First-principles data

Within r2SCAN+U, Pt2VO6 (C2/m, No. 12) (remark: the magnetic order is undecided) is found to have a largest atomic magnetic moment of 0.84 μB, a μ0M of 0.00 T and an energy of the lowest non-ferromagnetic order relative to the ferromagnetic state of -1 meV per magnetic atom.

Within DFT (r2SCAN), Co2B (I4/mcm, No. 140) is found to have a largest atomic magnetic moment of 1.43 μB, an abs((N_↑ − N_↓)/(N_↑ + N_↓)) at EF of 46 % and an energy of the lowest non-ferromagnetic order relative to the ferromagnetic state of 46 meV per magnetic atom. In experiments on Co2B (I4/mcm), the ordered moment is 0.8 μB (tetragonal CuAl2-type, for Co).

Co4IrPt (P4/mmm, No. 123) was studied in DFT (r2SCAN), where its largest atomic magnetic moment equals 2.20 μB, its μ0M equals 1.49 T, its abs((N_↑ − N_↓)/(N_↑ + N_↓)) at EF equals 70 % and its energy of the lowest non-ferromagnetic order relative to the ferromagnetic state equals 19 meV per magnetic atom.

Co3Ni (Pm-3m, No. 221) was studied in DFT (r2SCAN), where its largest atomic magnetic moment equals 1.99 μB, its μ0M equals 1.71 T, its abs((N_↑ − N_↓)/(N_↑ + N_↓)) at EF equals 67 % and its energy of the lowest non-ferromagnetic order relative to the ferromagnetic state equals 172 meV per magnetic atom.

CrVO2(OH)2 (P21/c, No. 14) was studied in r2SCAN+rVV10, where its largest atomic magnetic moment equals 2.39 μB, its μ0M equals 0.19 T and its energy of the lowest non-ferromagnetic order relative to the ferromagnetic state equals -19 meV per magnetic atom.

Within r2SCAN+rVV10, BaPdF4 (Cmc21, No. 36) is found to have a largest atomic magnetic moment of 1.30 μB, a μ0M of 0.00 T and an energy of the lowest non-ferromagnetic order relative to the ferromagnetic state of -158 meV per magnetic atom.

MnV2O6 (Pbcn, No. 60) was studied in r2SCAN+U, where its largest atomic magnetic moment equals 4.07 μB, its μ0M equals 0.63 T and its energy of the lowest non-ferromagnetic order relative to the ferromagnetic state equals 1 meV per magnetic atom.

Within DFT (r2SCAN), VMnCo4Ge2 (P4/mmm, No. 123) is found to have a largest atomic magnetic moment of 3.47 μB, a μ0M of 1.00 T, an abs((N_↑ − N_↓)/(N_↑ + N_↓)) at EF of 100 % and an energy of the lowest non-ferromagnetic order relative to the ferromagnetic state of 18 meV per magnetic atom.

Within DFT (r2SCAN), LuZrCdTl5 (P4mm, No. 99) (remark: the magnetic order is undecided) is found to have a largest atomic magnetic moment of 0.27 μB, a μ0M of 0.04 T, an abs((N_↑ − N_↓)/(N_↑ + N_↓)) at EF of 1 % and an energy of the lowest non-ferromagnetic order relative to the ferromagnetic state of 3 meV per magnetic atom.

Ti6Fe7 (R-3, No. 148) was studied in DFT (r2SCAN) (remark: the magnetic order is undecided), where its largest atomic magnetic moment equals 3.08 μB, its μ0M equals 0.18 T, its abs((N_↑ − N_↓)/(N_↑ + N_↓)) at EF equals 17 % and its energy of the lowest non-ferromagnetic order relative to the ferromagnetic state equals 6 meV per magnetic atom.

Within r2SCAN+U, CuPdO2 (P42/mmc, No. 131) is found to have a largest atomic magnetic moment of 0.62 μB, a μ0M of 0.00 T and an energy of the lowest non-ferromagnetic order relative to the ferromagnetic state of -52 meV per magnetic atom.

Within DFT (r2SCAN), MnScGaS4 (Pnma, No. 62) is found to have a largest atomic magnetic moment of 4.33 μB, a μ0M of 0.00 T and an energy of the lowest non-ferromagnetic order relative to the ferromagnetic state of -7 meV per magnetic atom.

Na2CuTiO4 (C2/m, No. 12) was studied in r2SCAN+U, where its largest atomic magnetic moment equals 0.68 μB, its μ0M equals 0.00 T and its energy of the lowest non-ferromagnetic order relative to the ferromagnetic state equals -1 meV per magnetic atom.

Within DFT (r2SCAN), Co2Pt3 (I4/mmm, No. 139) is found to have a largest atomic magnetic moment of 2.24 μB, a μ0M of 0.89 T, an abs((N_↑ − N_↓)/(N_↑ + N_↓)) at EF of 53 % and an energy of the lowest non-ferromagnetic order relative to the ferromagnetic state of 15 meV per magnetic atom.

Within r2SCAN+U, CuPd4O5 (Ama2, No. 40) is found to have a largest atomic magnetic moment of 0.63 μB, a μ0M of 0.00 T, an abs((N_↑ − N_↓)/(N_↑ + N_↓)) at EF of 0.00 % and an energy of the lowest non-ferromagnetic order relative to the ferromagnetic state of -12 meV per magnetic atom.

Within r2SCAN+U, Na4CaFe3(PO4)4 (P-1, No. 2) (remark: the magnetic order is undecided) is found to have a largest atomic magnetic moment of 3.42 μB, a μ0M of 0.15 T and an energy of the lowest non-ferromagnetic order relative to the ferromagnetic state of -2 meV per magnetic atom.

CoSbTe (P2/m) was studied in DFT (r2SCAN), where its largest atomic magnetic moment equals 0.58 μB, its μ0M equals 0.04 T, its abs((N_↑ − N_↓)/(N_↑ + N_↓)) at EF equals 47 % and its energy of the lowest non-ferromagnetic order relative to the ferromagnetic state equals 11 meV per magnetic atom.

BaTiHO2 (P4/mbm) was studied in DFT (r2SCAN), where its largest atomic magnetic moment equals 0.61 μB, its μ0M equals 0.00 T and its energy of the lowest non-ferromagnetic order relative to the ferromagnetic state equals -20.4 meV per magnetic atom.

Pr23Os7Cd4 (P63mc, No. 186) was studied in DFT (r2SCAN) (remark: 4f moments left out), where its largest atomic magnetic moment equals 0.04 μB, its μ0M equals 0.01 T and its abs((N_↑ − N_↓)/(N_↑ + N_↓)) at EF equals 3 %.

Within r2SCAN+U, Ti2V4O9 (P-3c1) is found to have a largest atomic magnetic moment of 1.85 μB, a μ0M of 0.00 T and an energy of the lowest non-ferromagnetic order relative to the ferromagnetic state of -83 meV per magnetic atom.

Zr7MnCo12CuSn7 (F-43m, No. 216) was studied in DFT (r2SCAN) (remark: the magnetic order is undecided), where its largest atomic magnetic moment equals 3.25 μB, its μ0M equals 0.00 T, its abs((N_↑ − N_↓)/(N_↑ + N_↓)) at EF equals 0.00 % and its energy of the lowest non-ferromagnetic order relative to the ferromagnetic state equals -11 meV per magnetic atom.

Within r2SCAN+U, GeMoO4 (Cmmm, No. 65) is found to have a largest atomic magnetic moment of 1.06 μB, a μ0M of 0.00 T and an energy of the lowest non-ferromagnetic order relative to the ferromagnetic state of -159 meV per magnetic atom.

Within r2SCAN+U, CrTaO4 (P2/m, No. 10) (remark: the magnetic order is undecided) is found to have a largest atomic magnetic moment of 2.48 μB, a μ0M of 0.30 T and an energy of the lowest non-ferromagnetic order relative to the ferromagnetic state of -1 meV per magnetic atom.

CuMg4O5 (P-1, No. 2) was studied in r2SCAN+U+rVV10, where its largest atomic magnetic moment equals 0.71 μB, its μ0M equals 0.00 T and its energy of the lowest non-ferromagnetic order relative to the ferromagnetic state equals -0.8 meV per magnetic atom.

MnCoZn2 (Immm, No. 71) was studied in DFT (r2SCAN), where its largest atomic magnetic moment equals 3.62 μB, its abs((N_↑ − N_↓)/(N_↑ + N_↓)) at EF equals 22 % and its energy of the lowest non-ferromagnetic order relative to the ferromagnetic state equals 84 meV per magnetic atom.

Ni3CoO7 (P-1, No. 2) was studied in DFT (r2SCAN), where its largest atomic magnetic moment equals 0.78 μB, its μ0M equals 0.12 T and its abs((N_↑ − N_↓)/(N_↑ + N_↓)) at EF equals 100 %.

Li2PbNiO4 (P4122, No. 91) was studied in r2SCAN+U, where its largest atomic magnetic moment equals 1.67 μB, its μ0M equals 0.00 T and its energy of the lowest non-ferromagnetic order relative to the ferromagnetic state equals -15 meV per magnetic atom.

MnAlAsSe (Pmm2, No. 25) was studied in DFT (r2SCAN), where its largest atomic magnetic moment equals 4.24 μB, its μ0M equals 0.00 T and its energy of the lowest non-ferromagnetic order relative to the ferromagnetic state equals -123 meV per magnetic atom.

Within r2SCAN+U, La2Cu2O5 (Pnma, No. 62) is found to have a largest atomic magnetic moment of 0.63 μB, a μ0M of 0.00 T and an energy of the lowest non-ferromagnetic order relative to the ferromagnetic state of -31 meV per magnetic atom.

Within DFT (r2SCAN), MnBe2 (Fd-3m) is found to have a largest atomic magnetic moment of 3.10 μB, a μ0M of 0.00 T, an abs((N_↑ − N_↓)/(N_↑ + N_↓)) at EF of 0.00 % and an energy of the lowest non-ferromagnetic order relative to the ferromagnetic state of -210 meV per magnetic atom.

Within r2SCAN+U, O1-CoO2 is found to have a largest atomic magnetic moment of 1.04 μB, a μ0M of 0.00 T and an energy of the lowest non-ferromagnetic order relative to the ferromagnetic state of -18.4 meV per magnetic atom.

Within DFT (r2SCAN), Ni5O4S (P63/mmc, No. 194) is found to have a largest atomic magnetic moment of 1.58 μB, a μ0M of 0.00 T and an energy of the lowest non-ferromagnetic order relative to the ferromagnetic state of -220 meV per magnetic atom.